L11 CuPt (R-3m); PBEsol; mean Fermi speed 7.495 10⁵ m/s
GeNbCSn (Pmm2); PET-OMat-S (machine-learned potential) (remark: doubtful: it relaxed to a cell whose proportions differ from the given one's by over 8%); volume per atom 20.3 Å3/atom
24R-carborundum, (10-10) in-plane biaxial strain of +2.4%; GFN1-xTB (tight binding); calculated direct gap E_g,dir 2.793 eV [lab value: unstrained SiC (cubic, F-43m): smallest direct gap = 6.0 eV (300 K)]
tetragonal MoW (P4/mmm); PET-OMat-S (machine-learned potential); volume per atom 16.3 Å3/atom
cubic palladium ditelluride (Pa-3); PBEsol; volume per atom 23.7 Å3/atom [lab value: PdTe2 (P-3m1): volume = 23.90 Å³/atom (113 K, diffraction)]
orthorhombic Fe4Ge7Sn (Amm2), (100) in-plane biaxial strain of +1%; LDA; net magnetization 0.44 μB/atom
trigonal SSeZr (P3m1); LDA; volume per atom 22.4 Å3/atom
orthorhombic IrRh (Pmm2); r²SCAN; crystallographic density D_x 17.48 g/cm3; average nearest-neighbor distance 2.688 Å; a-axis lattice constant 2.707 Å; b 3.831 Å; lattice constant c 8.109 Å
rhombohedral Ag2I3 (R-3c), under an applied pressure of 8 GPa; PBE; volume per atom 27.2 Å3/atom
orthorhombic CHf2Si (Pmmn); r²SCAN; volume per atom 15.6 Å3/atom
NbCrN2 (P3m1); PBE; wavenumber of the lowest-lying optical phonon at the Brillouin zone centre (negative if imaginary) 150.6 cm⁻¹
wurtzite aluminium antimonide; PBEsol; G_Hill 28.36 GPa; VRH Young's modulus 72.46 GPa; C11 96.15 GPa; C12 37.51 GPa; C13 27.42 GPa [lab value: AlSb (F-43m): Young's modulus = 83 GPa (polycrystal, 298 K); AlSb (zincblende, F-43m): shear modulus = 31.1 GPa (isotropic polycrystal average)]